Calculated properties

Task: estimate the DD-RSH-CAM result for V_{Si}^{0} in CdO5SiSn [C2/c, No. 15] (48-atom cell) (remark: doubtful).
Answer: theoretical largest energy gap near the Fermi level 2.328 eV

Q: What does DFT-HSE06 give for Cl_{S} in Cu2MgSSe3Si [Cm, No. 8] (1 in 4)?
A: The theoretical largest energy gap near the Fermi level is 1.175 eV, the theoretical gap between the highest occupied and lowest unoccupied levels is 1.175 eV, the net magnetic moment of the simulation cell (spin only) is 1 Bohr magnetons and the highest spin moment of any atom is 0.249 Bohr magnetons.

When undoped N3PZn2 (Cmc21) is measured, the band gap is 3.8 eV (powder, 295 K, diffuse reflectance).
Q: What does DFT-HSE06 give for Sb_{P} in wurtzite-derived N3PZn2 (8.33% Sb)?
A: The theoretical largest energy gap near the Fermi level is 3.716 eV and the theoretical gap between the highest occupied and lowest unoccupied levels is 3.716 eV.

Task: estimate the DFT-HSE06 result for Sn_{i}^{0} in Cs2SnTe4Zn2 [P-1, No. 2] (27-atom cell).
Answer: theoretical largest energy gap near the Fermi level 0.683 eV and theoretical gap between the highest occupied and lowest unoccupied levels 0.683 eV